Calculated properties

According to rev-vdW-DF2, a two-dimensional (2D) nanosheet of monoclinic ordered SnS₁.₅Se₀.₅ in Cm, monoclinic (layer count 1) (remark: doubtful) has an electron affinity χ of 5.59 eV.
At the r2SCAN meta-GGA level, the (101̄0) surface of trigonal Mg₂CdO₃ in P3̄m1, trigonal (slab thickness = 5.4 Å) shows an electron affinity χ of 2.36 eV.
According to DFT-LDA, a sheet of PdPtCl4 (remark: doubtful) has an electron affinity χ of 5.21 eV.
At the PBE0@PBE level, the (112̄0) surface of trigonal ordered Mg₀.₅Zn₀.₅Te in P3m1, trigonal (slab thickness = 11.2 Å) shows an electron affinity χ of 2.95 eV.
According to PBE+D3(BJ), the (110) surface of zinc-blende GaAs in F-43m (6.1 Å film) has an electron affinity χ of 4.63 eV. In the lab, it shows an electron affinity of 4.07 eV (single crystal, (110) face, photoelectric threshold minus gap).
At the r2SCAN meta-GGA level, the (010) surface of HfZrO4 in Pc (15.1 Å film) shows an electron affinity χ of 3.36 eV.
At the GGA-PBE level, the (112̄0) surface of rhombohedral YAlO₃ in R3̄c, rhombohedral (slab thickness = 5.3 Å) shows an electron affinity χ of 2.30 eV.
According to WC, the (100) surface of tetragonal In₃AsSb₂ in I4̄m2, tetragonal (slab thickness = 9.0 Å) has an electron affinity χ of 3.93 eV.
According to GGA-PBEsol, the (112̄0) surface of 2H-GaSb (slab thickness = 4.3 Å) has an electron affinity χ of 3.85 eV. Experiment gives GaSb (F-43m) an electron affinity of 4.1 eV.
According to HSE06@PBE, the (010) surface of monoclinic HfO₂ (slab thickness = 7.7 Å) has an electron affinity χ of 1.59 eV. When HfO2 (phase not stated) is measured, the electron affinity is 2.7 eV.
At the GGA-PBE level, the (11-20) surface of SnSiC2 in P63mc (5.0 Å film) shows an electron affinity χ of 4.54 eV.
At the r2SCAN meta-GGA level, a sheet of ZrSnSe4 shows an electron affinity χ of 6.20 eV.
At the PBE+D4 level, the (112̄0) surface of rhombohedral ordered Mg₀.₅Cd₀.₅S₀.₅Se₀.₅ in R3m, rhombohedral (slab thickness = 4.2 Å) shows an electron affinity χ of 3.57 eV.
According to DFT-LDA, a sheet of Al2SeS in R3m (2 layers) (remark: doubtful) has an electron affinity χ of 4.39 eV.
According to HSEsol, a sheet of Ga4TeSe3 in P2/m (1 layer) (remark: doubtful) has an electron affinity χ of 3.57 eV.
According to DFT-LDA, a two-dimensional (2D) nanosheet of 2H-WS₂ (2 layers thick) has an electron affinity χ of 4.20 eV. In the lab, WS2 (R3m) shows an electron affinity of 3.62 eV (film, 1 layer, inverse photoemission with UPS).
According to PBEsol+D3(BJ), the (110) surface of MgO in Fm-3m (9.0 Å film) has an electron affinity χ of 2.32 eV. Experiment gives MgO (Fm-3m) an electron affinity of 1.2 eV.
According to GGA-PBE, the (100) surface of ZrTiO4 in Pmma (3.9 Å film) has an electron affinity χ of 4.12 eV.
At the r2SCAN meta-GGA level, the (110) surface of NaLiCl2 in P4/mmm (5.4 Å film) shows an electron affinity χ of 1.00 eV.
At the GGA-PBE level, a two-dimensional (2D) nanosheet of trigonal WSSe in P3̄m1, trigonal (3 layers thick) (remark: doubtful) shows an electron affinity χ of 3.47 eV.
According to HSE06@PBE, a two-dimensional (2D) nanosheet of γ-InSe in R3m, rhombohedral (2 layers thick) has an electron affinity χ of 4.38 eV. Experiment gives InSe (layered, R3m) an electron affinity of 4.45 eV (few layers).
At the HSE06@PBE level, a two-dimensional (2D) nanosheet of rhombohedral Bi₂Te₃ in R3̄m, rhombohedral (layer count 1) shows an electron affinity χ of 4.11 eV. Experimentally, Bi2Te3 (R-3m) has an electron affinity of 5.2 eV.
At the vdW-DF2 level, the (100) surface of tetragonal BaZnPF in P4/nmm, tetragonal (slab thickness = 4.2 Å) shows an electron affinity χ of 2.82 eV.
At the GGA-PBEsol level, a slab cut parallel to the (110) plane of CsCl (~14 Å thick, outermost Cl replaced by Br) shows an electron affinity χ of 1.16 eV.
At the GGA-PBEsol level, the (11-20) surface of NbSiC2 in R3m (6.4 Å film) shows an electron affinity χ of 4.11 eV.
According to GGA-PBEsol, the (112̄0) surface of trigonal AlBNP in P3m1, trigonal (slab thickness = 11.1 Å) has an electron affinity χ of 3.54 eV.
At the revPBE level, the (11-20) surface of In2AlAs3 in P3m1 (6.4 Å film) shows an electron affinity χ of 4.44 eV.
At the PBEsol+D3 level, the (110) surface of AlN in F-43m (4.7 Å film) shows an electron affinity χ of 3.66 eV. Experimentally, AlN (phase not stated) has an electron affinity of 1.9 eV (clean surface, approximate).
According to vdW-DF, a two-dimensional (2D) nanosheet of rhombohedral ordered Mo₀.₇₅W₀.₂₅SSe in R3m, rhombohedral (layer count 1) (remark: doubtful) has an electron affinity χ of 3.81 eV.
According to GGA-PBE, the (110) surface of tetragonal ScYN₂ in P4/mmm, tetragonal (slab thickness = 9.5 Å) has an electron affinity χ of 3.01 eV.
At the GGA-PBEsol level, the (010) surface of monoclinic ordered GeS₀.₄Te₀.₆ in Cm, monoclinic (slab thickness = 6.0 Å) shows an electron affinity χ of 4.26 eV.
According to PBE+D3(BJ), the (0001) surface of Li3Bi in P63/mmc (16.9 Å film) has an electron affinity χ of 2.46 eV.